Computed values

Sr2SiSe4 [P21] was studied in r2SCAN+rVV10, where its magnetic moment equals 0.0 μB/atom.
CdPRb6 [P3m1] was studied in r²SCAN, where its resistivity at 300 K equals 8 μΩ cm.
MoOF4 [P21] was studied in the Bethe-Salpeter equation (on r2SCAN's bands), where its binding energy of the lowest singlet exciton by the Bethe-Salpeter equation equals 3.853 eV, its height of the first bright exciton above the lowest singlet equals 1620 meV, its separation of the lowest singlet from the first that isn't dark equals 0.000 meV and its height of the lowest singlet exciton above the lowest triplet equals 159.2 meV.
(HF)4(ClF) [P1] was studied in r2SCAN+D4, where its density equals 1.72 g/cm³.
ClH2LiSr [P4mm] was studied in r²SCAN, where its volume equals 18 Å³/atom.
Within r2SCAN+rVV10, AgI2Tl [I4/mcm] is found to have a magnetic moment of 0.0 μB/atom.
Within HSE, defect chalcopyrite Al2HgTe4 is found to have a theoretical band gap of 2.0 eV.
Within r2SCAN+rVV10, Ga2Y [P6/mmm] is found to have a volume of 21 Å³/atom. Experimentally, it has a volume of 21.05 Å³/atom (diffraction).